Simulation summary

Experimentally, GaN (P63mc) has a volume of 11.52 Å³/atom (diffraction). Within DFT (PBE), wurtzite GaN (P63mc) is found to have an atomic volume of 12 A^3/atom.